We ran PBEsol on half-Heusler HfCoSb and found that its volume per atom is 18 Å³ per atom.
When ZnAl2O4 spinel (Fd-3m) is calculated with revPBE+D3, the volume per atom is 10 Å³ per atom. As measured, it has a volume of 9.44 Å³/atom (diffraction).
When cubic Eu (Im3̄m) is calculated with PBE+D3, the B0 is 16 GPa. In experiments on Eu (bcc, Im-3m), the bulk modulus is 8.3 GPa (300 K).
When cubic Ru₂VSi (Fm3̄m) is calculated with SCAN, the cell length a is 5.875 angstrom.
We ran r2SCAN0 on tetragonal Tl₄CdI₆ (P4/mnc) (lattice parameters and atomic positions from r2SCAN+rVV10) and found that its calculated energy band gap is 3.5 eV. Measurements on Tl4CdI6 (P4/mnc) find a band gap of 2.8 eV (direct).
We ran r2SCAN on C15 HfV₂ (Fd3̄m) and found that its isotropic modulus of rigidity is 35.3 GPa, its E_iso is 96.2 GPa, its second-order elastic constant C11 is 153 GPa, its second-order elastic constant C12 is 81.6 GPa, its second-order elastic constant C13 is 107 GPa and its second-order elastic constant C33 is 196 GPa. Experimentally, it has a C11 of 128 GPa (Laves C15, 200 K) and a C12 of 102 GPa (Laves C15, 200 K).
We ran HSEsol on hcp Tc (P63/mmc) and found that its characteristic Debye temperature Θ is 475 K. In experiments on Tc (P63/mmc), the Debye temperature is 411 K (A3).
We ran revPBE+D3 on cubic Ca₃Fe₂Si₃O₁₂ (Ia3̄d) and found that its second-order elastic constant C33 is 254 GPa, its second-order elastic constant C44 is 73.9 GPa and its second-order elastic constant C66 is 73.9 GPa. In experiments on Ca3Fe2Si3O12 (Ia-3d), the C44 is 85 GPa (andradite, garnet, single crystal, 298 K, 96 mol% andradite).
When Ti₂AlC MAX phase (P6₃/mmc) is calculated with optB86b-vdW, the cell length a is 3.054 angstrom and the cell length c is 13.670 angstrom. Experiment gives it a = 3.04, c = 13.6 Å (MAX phase).
We ran LDA on orthorhombic Rb₂CuCl₄ (Cmce) and found that its B0 is 31 GPa.
When 3C-SiC (F-43m) is calculated with PBE, the long-wavelength transverse optical (TO) phonon frequency is 775 cm⁻¹. Experiment gives it a zone-centre TO phonon of 796 cm⁻¹ (cubic).
We ran BEEF-vdW on YB6 (Pm-3m) and found that its longitudinal sound speed cl is 8.57 km/s, its speed of sound (shear) is 4.50 km/s and its characteristic Debye temperature Θ is 626 K. When it is measured, the Debye temperature is 922 K.
We ran HSE06 on CaAlSiN3 (Cc) and found that its calculated direct band gap is 4.78 eV. Measurements on CaAlSiN3 (alloy, Cmc21) find a band gap of 5.0 eV.
We ran vdW-DF3-opt2 on hcp Zn (P6₃/mmc) and found that its cell length a is 2.593 angstrom and its cell length c is 5.167 angstrom. As measured, it has a = 2.665, c = 4.947 Å (hcp, 298 K).
When monoclinic Sr₂CaWO₆ is calculated with PBE, the calculated energy band gap is 3.1 eV. Measurements on Sr2CaWO6 (P21/c) find a band gap of 3.51 eV (double perovskite, powder, optical gap quoted from earlier work).
When HoVO4 (I41/amd) is calculated with PBE0, the formation energy from the elements is -3.2 eV/atom.
We ran optB88-vdW on cubic ZrB₁₂ (Fm3̄m) and found that its formation energy from the elements is -0.2 eV/atom.
When orthorhombic CsSCN (Pnma) is calculated with vdW-DF-cx, the volume per atom is 26 Å³ per atom. As measured, it has a volume of 26.31 Å³/atom (diffraction).
When oldhamite (CaS) is calculated with PET-MAD (a learned potential that was trained on r2SCAN), at its own relaxed structure and not DFT's, the formation energy from the elements is -2.5 eV/atom. As measured, it has a formation enthalpy of -113.4 kcal/mol, or -2.459 eV/atom (291 K).
We ran mTASK on orthorhombic LuFeO₃ (using the r2SCAN+U-optimized structure) and found that its calculated direct band gap is 3.02 eV. As measured, it has an optical gap of 2.06 eV (taking the gap as direct, at an unstated temperature, from a Tauc plot of absorbance, on a powder).
We ran r2SCANh on β-GeTe and found that its formation energy from the elements is 0.0 eV/atom. Measurements on GeTe (R3m) find a formation enthalpy of -49.5 kJ/mol (powder, 298 K).
When orthorhombic HgCl₂ (Pnma) is calculated with optB86b-vdW, the cell length a is 12.639 angstrom, the cell length b is 5.998 angstrom and the cell length c is 4.298 angstrom. In the lab, it shows a = 12.735, b = 5.963, c = 4.325 Å (diffraction, on the paper's own axes).
When cubic Ni₂TiIn (Fm3̄m) is calculated with vdW-DF3-opt2, the cell length a is 6.076 angstrom. Experimentally, it has a = 6.099 Å (Cu2MnAl type).
We ran r2SCAN+D4 on CaMgSi₂O₆ diopside and found that its isotropic modulus of rigidity is 75.6 GPa, its E_iso is 187 GPa, its orientation-averaged Poisson's ratio is 0.238, its second-order elastic constant C11 is 221 GPa, its second-order elastic constant C12 is 77.9 GPa and its second-order elastic constant C13 is 61.5 GPa. Experiment gives it a shear modulus of 67 GPa (clinopyroxene, 298 K), a Young's modulus of 170 GPa (diopside, sintered bioceramic) and a Poisson's ratio of 0.26 (diopside, isotropic mean value for mineral).